DFT results

Crystal & Symmetry & System & Method & Remark & Result & measured \\
\hline
braunite Mn7SiO12 & - & - & PBE & - & elastic constant C33 279 GPa; elastic constant C44 75.7 GPa; elastic constant C66 57.1 GPa & - \\
skutterudite cobalt triarsenide & - & - & AM05 & - & elastic constant C33 272 GPa; elastic constant C44 83.5 GPa; elastic constant C66 83.5 GPa & - \\
AgTe & Pnma & on the r2SCAN+rVV10 structure & r2SCANh & - & computed least direct gap 0.96 eV & band gap = 0.73 eV (orthorhombic) \\
strontium nitrate (Sr(NO3)2) & Pa-3, no. 205 & on the r2SCAN structure & PBEsol & on the structure from r²SCAN & electronic permittivity 2.59 & electronic permittivity = 2.46 \\
Ru2VSi & Fm-3m, no. 225 & - & BLYP & - & lattice constant a 6.017 Å & - \\
CsCl-type LuPd & Pm-3m & - & MACE-MPA-0 (a learned potential that was trained on PBE), at its own relaxed structure and not DFT's & - & energy of formation -1.0 eV/atom & - \\
CeNi2Al3 & P6/mmm, no. 191 & - & r2SCAN+D4 & in its own antiferromagnetic order & net moment 0.0 μB/atom & - \\
aluminum hydride (AlH3) & R-3c, no. 167 & - & rev-vdW-DF2 & - & lattice constant a 4.425 Å; lattice constant c 11.837 Å & a = 4.449, c = 11.804 Å (powder) \\
zinc aluminate spinel & - & on the r2SCAN structure & G₀W₀@r2SCAN & - & computed band gap 7.2 eV & - \\
AgPd(IO3)3 & P-1 & - & r2SCAN+rVV10 & - & energy of formation -0.4 eV/atom & - \\
L12 ScAl3 & Pm-3m & - & vdW-DF-cx & - & isotropic shear modulus 73.1 GPa; isotropic Young's modulus 173 GPa; isotropic Poisson's ratio 0.180; elastic constant C11 187 GPa; elastic constant C12 41.6 GPa; elastic constant C13 41.6 GPa & shear modulus = 68 GPa (L1_2, 298 K), Young's modulus = 164.2 GPa (polycrystal, ultrasonic pulse echo), Poisson's ratio = 0.201 \\
Zn2MoO4(TeO3) & P21, no. 4 & - & PBE+U & - & energy of formation -1.7 eV/atom & - \\
Dy2O3 & Ia-3 & - & LDA & - & volume 14 Å³/atom & volume = 15.01 Å³/atom (diffraction) \\
wurtzite zinc sulfide & - & - & vdW-DF-cx & - & isotropic shear modulus 32.3 GPa; isotropic Young's modulus 84.9 GPa; isotropic Poisson's ratio 0.314; elastic constant C11 122 GPa; elastic constant C12 58.7 GPa; elastic constant C13 45.0 GPa & shear modulus = 33.3 GPa (single crystal), Young's modulus = 87.3 GPa (single crystal), Poisson's ratio = 0.31 (single crystal), C11 = 131.2 GPa, C12 = 59 GPa (single crystal, ultrasonic), C13 = 50.9 GPa \\
chalcopyrite copper gallium sulfide & - & - & HSE06 & the highest of several in any direction & LO phonon at Γ 396 cm⁻¹ & - \\
BeAl6O10 & P21/c & - & HSE06 & - & energy of formation -3.1 eV/atom & BeAl6O10 (phase not stated): formation enthalpy = -5619.1 kJ/mol (298 K) \\
indium vanadate-III & - & - & PBE0 & - & isotropic shear modulus 46.5 GPa; isotropic Young's modulus 119 GPa; isotropic Poisson's ratio 0.281; elastic constant C11 220 GPa; elastic constant C12 71.8 GPa; elastic constant C13 77.2 GPa & - \\
full-Heusler Ni2HfSn & - & - & RPBE & - & volume 16 Å³/atom & volume = 15.19 Å³/atom (diffraction) \\
titanite (calcium titanium silicate) & C2/c, no. 15 & - & r2SCAN+D4 & - & bulk modulus 139 GPa & bulk modulus = 131.4 GPa (titanite structure, A2/a, isothermal, high-pressure phase, fit to data above 3.6 GPa, K' fixed at 4, high-pressure X-ray diffraction) \\
Mn2Mo3O8 & P63mc & - & HSE06 & - & energy of formation -2.0 eV/atom & - \\
Ca12Al14O33 & I-4 & - & r²SCAN & - & computed least direct gap 2.26 eV & Ca12Al14O33 (I-43d): band gap = 6.5 eV (undoped insulator, to cage conduction band) \\
Mg3Al2Si3O12 & Ia-3d & - & HSEsol & - & computed least direct gap 7.19 eV & band gap = 8.7 eV (pyrope, 300 K, normal-incidence specular reflectance) \\
Pb7O4(BO3)Br3 & C2/c, no. 15 & - & PBE & it relaxed far from the starting structure & energy of formation -1.3 eV/atom & - \\
iron pyroborate (Fe2B2O5) & P-1, no. 2 & - & PBE & - & energy of formation -1.7 eV/atom & - \\